First-principles data

zinc-blende ZnTe
functional: LDA
calculated band gap: 1.34 eV
experimental value: band gap = 2.39 eV (2 K)

rhombohedral AlBNP [R3m]
functional: PBE+D3(BJ)
volume: 11.4 A^3/atom

hexagonal indium(I) iodide (InI) [P63/mmc], lattice fixed to that of LaI
functional: MACE-MPA-0 (machine-learned potential)
Hill shear modulus: 10.71 GPa
aggregate Young's modulus Y (VRH): 28.24 GPa
C11: 28.16 GPa
C12: 17.55 GPa
C13: 24.56 GPa
C33: 70.50 GPa

orthorhombic ordered Hf0.5Ti1.5N [Amm2]
functional: PBEsol
longitudinal wave velocity of the polycrystalline aggregate: 7.004 km/s
transverse elastic wave velocity in the polycrystal: 3.957 km/s
Debye characteristic temperature from elastic data: 560.1 K

tetragonal NbIr2Al [P4/mmm]
functional: PET-OMAD-S (machine-learned potential)
formation energy: -0.76 eV per atom

cubic ordered Sc0.75Al0.25N [Pm-3m]
functional: PBEsol
volume: 10.6 A^3/atom

hexagonal potassium antimonide (K3Sb) [P63/mmc]
functional: PBEsol
a: 6.020 Å
lattice parameter c: 10.69 Å
mass per unit volume: 2.367 g cm⁻³
average nearest-neighbor distance: 3.510 Å
experimental value: a = 6.025, c = 10.693 Å (Na3As type), density = 2.36 g/cm³ (hexagonal, X-ray density)

tetragonal TaIrCo2 [P4/mmm]
functional: PBEsol
a: 3.723 Å
lattice parameter c: 3.663 Å
mass per unit volume: 16.06 g cm⁻³
average nearest-neighbor distance: 2.611 Å

CuAu-ordered Ga0.5Al0.5N, (001) in-plane biaxial strain of +0.5%
functional: PBE+D3
volume: 11.1 A^3/atom

Li2CaGeO4 [I-42m]
functional: HSE06@PBE
calculated direct band gap: 6.192 eV

AlSb [F-43m], +3% uniaxial strain along [110]
functional: HSEsol
calculated direct band gap: 2.078 eV
experimental value: unstrained AlSb (zincblende, F-43m): smallest direct gap = 2.3 eV (295 K, critical point E0, electroreflectance)

orthorhombic titanium aluminide (TiAl) [Pnma]
functional: PBEsol
mass per unit volume: 3.929 g cm⁻³
average nearest-neighbor distance: 2.710 Å
a: 5.203 Å
unit-cell edge length b: 4.481 Å
lattice parameter c: 5.428 Å
⟨d_NN⟩ (Al site, 9-fold coordination): 2.765 Å
experimental value: TiAl (P4/mmm): density = 3.9 g/cm³

trigonal BaGaSnH [P3m1], lattice fixed to that of SrGaSnH
functional: PBEsol
remark: without LO-TO splitting
highest Γ-point phonon frequency: 1197 cm-1

cubic ordered K1.75Na0.25S [P-43m]
functional: LDA
volume: 29.6 A^3/atom

tetragonal HfZrCSi [P4/mmm]
functional: PBE
DOS within ~0.2 eV of E_F: 0.186 states/eV per atom
mean Fermi speed: 4.316 10⁵ m/s

LuAuGe [P63mc], +3% biaxial strain in the (0001) plane
functional: PET-OMAD-S (machine-learned potential)
strain energy E_s: 24.67 meV/atom
⟨σ_∥⟩ (tension positive): 6.391 GPa

hcp Hf [P63/mmc]
functional: PBE
DOS within ~0.2 eV of E_F: 0.760 states/eV per atom

cubic AuGa2 [Fm-3m], lattice fixed to that of AuAl2
functional: r²SCAN
total EPC strength λ: 0.511
conduction-electron mean free path at room temperature: 12.56 nm
experimental value: unstrained AuGa2 (fluorite, Fm-3m): electron–phonon coupling constant = 0.442 (single crystal, by McMillan's formula, from measured Tc, assuming mu* = 0.1)

tetragonal WRuN [P4/nmm]
functional: PBEsol
volume: 11.3 A^3/atom

fluorite calcium fluoride
functional: PBEsol
calculated direct band gap: 7.466 eV
experimental value: smallest direct gap = 12.1 eV (far-UV reflectance)

WC-type TaC [P-6m2]
functional: PBEsol
volume: 11.3 A^3/atom
experimental value: TaC (Fm-3m): volume = 11.04 Å³/atom (diffraction)

InAlPAs [P3m1], +2.4% biaxial strain in the (0001) plane
functional: PBEsol
strain energy E_s: 12.36 meV/atom
⟨σ_∥⟩ (tension positive): 3.327 GPa

half-Heusler magnesium silver antimonide
functional: PBEsol
DOS within ~0.4 eV of E_F: 0.168 states/eV per atom
highest Gamma-point phonon wavenumber of the calculated cell: 196.8 cm-1

L12 Ag3Au
functional: PBEsol
formation energy: -0.05 eV per atom

zinc-blende ZnS, (001) in-plane biaxial strain of -1%
functional: PBEsol
remark: without LO-TO splitting
highest Γ-point phonon frequency: 286 cm-1
experimental value: unstrained ZnS (F-43m): highest zone-centre phonon = 276.9 cm⁻¹ (inelastic neutron scattering at room temperature)

tetragonal Ru2Ge3 [I4/mmm]
functional: PBE
magnetization M: 0.21 μB/atom

CsCl-type rubidium chloride, lattice fixed to that of CsCl
functional: PBEsol
average nearest-neighbor distance: 3.526 Å
⟨d_NN⟩ (Rb site, 8-fold coordination): 3.526 Å

rhombohedral Mg2PI [R-3m]
functional: LDA
Debye characteristic temperature from elastic data: 321.8 K

tetragonal ordered In0.75Al0.25Sb [P-4m2]
functional: PBEsol
mass per unit volume: 5.366 g cm⁻³
average nearest-neighbor distance: 2.769 Å
a: 4.551 Å
lattice parameter c: 12.83 Å
⟨d_NN⟩ (Sb site, 4-fold coordination): 2.784 Å

trigonal InAl2PAs2 [P3m1], lattice fixed to that of GaAl2PAs2
functional: SCAN
electron effective mass m*: 0.33 m₀

TaNbMo [I4mm], on the lattice of TaWMo
functional: r²SCAN
basal-plane resistivity due to electron-phonon scattering at room temperature: 8.219 micro-ohm cm
c-axis resistivity due to electron-phonon scattering at room temperature: 12.53 micro-ohm cm
total EPC strength λ: 0.501
conduction-electron mean free path at room temperature: 7.849 nm

fluorite-type LuH2 [Fm-3m]
functional: PW91
DOS within ~0.2 eV of E_F: 0.193 states/eV per atom
mean Fermi speed: 7.165 10⁵ m/s
Drude plasma energy ħω_p averaged over directions: 5.123 eV
product of resistivity and electron mean free path, averaged over directions: 13.74 10⁻¹⁶ Ω m²